We ran TM on LuGaB₂O₆ (R-3, rhombohedral) and found that its volume is 10.0 Å³ per atom.

We ran HSE12s on BaRh₂Sn (R-3m, rhombohedral) (+1.5% uniaxial strain along [0001], other dimensions held) and found that its density of states within about 0.2 eV of the Fermi level is 0.330 states/eV per atom, its mean Fermi velocity is 6.457 10⁵ m/s, its energy relative to the unstrained cell is 1.498 meV/atom and its uniaxial stress, positive in tension is 1.212 GPa.

We ran r²SCAN+D4 on RbH (P6₃/mmc, hexagonal) and found that its lowest optical phonon at the zone centre (negative if imaginary) is 55.88 cm⁻¹, its mean electronic relative permittivity is 2.687, its long-wavelength refractive index (mean over directions) is 1.639 and its birefringence (extraordinary less ordinary index) is 0.015.

In the lab, Ni2B (I4/mcm) shows a volume of 8.82 Å³/atom (diffraction). We ran HISS on Ni₂B (I4/mcm, tetragonal) and found that its volume is 8.4 Å³ per atom.

When CdPtSn₂O₆ (Cmmm, orthorhombic) (at 1.5 GPa) is calculated with HSE06 hybrid DFT, the volume is 12.4 Å³ per atom.

We ran r2SCAN meta-GGA on SrAuSF (P4/nmm) and found that its volume is 18.7 Å³ per atom.

When Ba₂Sc₂P₂C (I4/mmm, tetragonal) (on the lattice of Ba2Sc2P2O) is calculated with DFT (PBEsol), the density of states within about 0.2 eV of the Fermi level is 0.282 states/eV per atom.

When Cs₂KIn₂I₅ (C2/m, monoclinic) is calculated with GW (G0W0@PBEsol), the calculated band gap is 3.45 eV.

We ran EAM (force field) on Pt₃Pd₂ (P-3m1, trigonal) and found that its bulk modulus is 263 GPa.

We ran HSE06 hybrid DFT on magnesite (MgCO₃) (-4.5% uniaxial strain along [1-100], other dimensions held) and found that its calculated band gap is 7.07 eV.

We ran M08-HX on CsTlZrBr6 (R3) and found that its calculated band gap is 6.24 eV.

We ran LDA+U on Cu2FeCl4 (I-42m) and found that its calculated band gap is 2.14 eV.

When Cu₂ZnZrSe₄ (I-42m, tetragonal) (+4.5% shear strain between [001] and [100]) is calculated with DFT (PBEsol), the energy relative to the unstrained cell is 1.532 meV/atom and the shear stress is 0.518 GPa.

When AuCu6Si (P-6m2) is calculated with r2SCAN meta-GGA, the phonon-limited resistivity at 300 K is 9.3 μΩ cm.

We ran GAM on Rb4SSe (P4/mmm) (+1% biaxial strain in the (001) plane) and found that its lowest optical phonon at the zone centre (negative if imaginary) is 46.98 cm⁻¹, its mean electronic relative permittivity is 3.276, its long-wavelength refractive index (mean over directions) is 1.810 and its birefringence (extraordinary less ordinary index) is -0.001.

When ZrIr₂Zn (P4/mmm, tetragonal) (+1.5% biaxial strain in the (110) plane, other dimensions held) is calculated with PET-OMat-S (machine-learned potential), the energy relative to the unstrained cell is 10.06 meV/atom and the mean in-plane stress, positive in tension is 6.558 GPa.

When B2 RuAl (Pm-3m) (+1.5% biaxial strain in the (110) plane) is calculated with PET-MAD-S 1.6 (machine-learned potential) (remark: without LO-TO splitting), the highest zone-center phonon is 324 cm⁻¹.

We ran rVV10 on ICl (Cmcm, orthorhombic) (remark: doubtful: it relaxed to a cell whose proportions differ from the given one's by over 8%) and found that its lowest optical phonon at the zone centre (negative if imaginary) is 49.41 cm⁻¹.

Experiment gives unstrained Si3N4 (c (cubic), Fd-3m) a band gap of 4.8 eV. We ran WC on spinel Si₃N₄ (+2% biaxial strain in the (111) plane) and found that its calculated band gap is 2.87 eV.

We ran r2SCAN meta-GGA on W₄MoC₅ (P-6m2, hexagonal) and found that its resistivity from phonons at 300 K (in the basal plane) is 11.40 μΩ cm, its resistivity from phonons at 300 K (along c) is 14.81 μΩ cm, its electron-phonon coupling constant λ is 0.163 and its electrons' mean free path at 300 K is 23.41 nm.

When ScAuCo4 (F-43m) is calculated with r2SCAN meta-GGA (remark: without LO-TO splitting), the highest zone-center phonon is 307 cm⁻¹.

When Pb₃SrNb₂O₉ (P-3m1, trigonal) is calculated with HSE06 hybrid DFT, the formation energy is -2.11 eV per atom.

We ran r2SCAN meta-GGA on CsTaOBrCl₃ (P1, triclinic) (remark: doubtful) and found that its electron effective mass is 2.75 electron masses.

When BaCa₂LaCu (P4/mmm, tetragonal) is calculated with r²SCAN+rVV10, the volume is 38.9 Å³ per atom.

When Mn4ZnSSeTe3 (Cm) is calculated with MACE-MPA-0 (machine-learned potential) (remark: not the ground state), the formation energy is -0.31 eV per atom.

We ran r2SCAN meta-GGA on LiNaGa2S4 (I-4) and found that its electron effective mass is 0.35 electron masses.

We ran r2SCAN meta-GGA on BeMgSn₂P₄ (I-42m, tetragonal) and found that its calculated smallest direct gap is 1.187 eV.

We ran DFT (PBEsol) on HfAuGa (F-43m, cubic) and found that its hole mass (harmonic mean over directions) is 0.737 m_e, its shear modulus (Hill average) is 56.10 GPa, its Young's modulus (Hill average) is 148.2 GPa, its elastic constant C11 is 187.8 GPa and its elastic constant C12 is 113.0 GPa.

When CsNaHgSe₂ (I-4m2, tetragonal) is calculated with WC, the lowest optical phonon at the zone centre (negative if imaginary) is 43.14 cm⁻¹.

When AuBiOTe (Cmme, orthorhombic) is calculated with HSE06 hybrid DFT, the calculated band gap is 0.48 eV.

When TaNi₆Sn (P4/mmm, tetragonal) is calculated with MACE-MPA-0 (machine-learned potential), the formation energy is -0.28 eV per atom.

When MoCu₂ (I4/mmm, tetragonal) is calculated with HSEsol, the density of states within about 0.2 eV of the Fermi level is 0.492 states/eV per atom and the mean Fermi velocity is 6.247 10⁵ m/s.